{"formula": "Rb3CuO3", "sg": "P6_3/m", "xc": "DFT-r2SCAN", "calculated density [g/cm^3]": 3.85, "signed distance to the hull of all other phases (positive above) [meV atom⁻¹]": 22, "atomisation energy per atom [eV/atom]": 3.22}
{"formula": "ZnS", "sg": "I-43d", "xc": "DFT-r2SCAN", "heat of formation [eV/atom]": -0.81, "measured": "ZnS (phase not stated): formation enthalpy = -201 kJ/mol (298 K)"}
{"formula": "Ag2AsCl5", "sg": "P-1", "xc": "DFT-r2SCAN", "net magnetization [Bohr magnetons per atom]": 0.00}
{"formula": "CdMnSe2", "sg": "Pna2_1", "xc": "r²SCAN+rVV10", "net magnetization [Bohr magnetons per atom]": 0.00}
{"formula": "TmMgGa", "sg": "P-62m", "xc": "DFT-PBE", "average volume per atom [Å³/atom]": 22.0, "measured": "volume = 21.75 Å³/atom (diffraction)"}
{"formula": "Lu6Ni2Sn", "sg": "Immm", "xc": "DFT-PBE", "calculated density [g/cm^3]": 9.99, "signed distance to the hull of all other phases (positive above) [meV atom⁻¹]": 1, "atomisation energy per atom [eV/atom]": 4.61, "DOS at EF [per eV per atom]": 0.83}
{"formula": "Ca(O2)2", "sg": "P4/mmm", "xc": "DFT-r2SCAN", "max. atomic moment [Bohr magnetons]": 0.27, "magnetization [T]": 0.00, "energy of the lowest non-ferromagnetic order relative to the ferromagnetic state [meV per magnetic atom]": -17.6}
{"formula": "LaOBr", "sg": "P4/nmm", "xc": "r²SCAN+rVV10", "heat of formation [eV/atom]": -3.33}
{"formula": "NaAlTe2", "sg": "Pna2_1", "xc": "HSEsol", "computed minimum direct energy gap [eV]": 3.23, "computed fundamental gap including spin–orbit effects [eV]": 2.95, "calculated density [g/cm^3]": 3.77, "signed distance to the hull of all other phases (positive above) [meV atom⁻¹]": 21}
{"formula": "EuCrO3", "sg": "Pm-3m", "xc": "DFT-PBE", "net magnetization [Bohr magnetons per atom]": 1.28}
{"formula": "Na2TiS3", "sg": "C2/m", "xc": "DFT-PBE", "net magnetization [Bohr magnetons per atom]": 0.00}
{"formula": "KRuF6", "sg": "R-3m", "xc": "DFT-r2SCAN", "average volume per atom [Å³/atom]": 14.9}